Calculated properties

- CuAu-ordered Ga₀.₅Al₀.₅N [P4̄m2, #115]: WC V/N 11.0 Å3/atom
- Ca₃PBi [P6̄m2, #187]: PET-OMat-S (machine-learned potential) V/N 36.8 Å3/atom
- ordered Hf₀.₇₅Ti₀.₂₅O₂ [Cmmm, #65]: SevenNet-0 (machine-learned potential) V/N 12.2 Å3/atom
- Nb₃Mo₃C₄ [P4mm, #99]: MACE-MPA-0 (machine-learned potential) V/N 12.4 Å3/atom
- Mg₂Co₃Ni₃C₂ [P4̄m2, #115]: PBEsol V/N 10.6 Å3/atom
- Y₂CoZn₄Pb₄ [Pmm2, #25]: PET-OMat-S (machine-learned potential) V/N 22.4 Å3/atom
- Na₂SrCdSb₂ [Pmc2₁, #26]: PET-MAD-S 1.6 (machine-learned potential) V/N 29.4 Å3/atom
- orthorhombic AgF₂: r²SCAN+D3(BJ) V/N 13.6 Å3/atom [expt.: volume = 13.80 Å³/atom (diffraction)]
- Ge₄S₂SeTe [Pmmm, #47]: PBEsol V/N 21.5 Å3/atom
- ordered Sn₀.₅Si₀.₅O₂ [I4₁md, #109]: MACE-MPA-0 (machine-learned potential) V/N 10.3 Å3/atom
- rock-salt SnSe: PBE V/N 27.7 Å3/atom [expt.: volume = 27.27 Å³/atom (diffraction)]
- ZrTi₅N₆ [C2/m, #12], +1% [100] uniaxial strain: PBE V/N 10.1 Å3/atom
- Cs₃Ag₃Bi₂ [P6̄m2, #187]: PET-OMAD-S (machine-learned potential) V/N 38.6 Å3/atom
- ferroelectric LiNbO₃: MACE-MPA-0 (machine-learned potential) V/N 11.2 Å3/atom [expt.: volume = 10.62 Å³/atom (293 K, diffraction)]
- ordered CoGe₀.₂₅Si₀.₇₅ [R3, #146]: PBE V/N 11.3 Å3/atom
- ordered SnS₀.₂Te₀.₈ [I4/mmm, #139]: PBE V/N 31.4 Å3/atom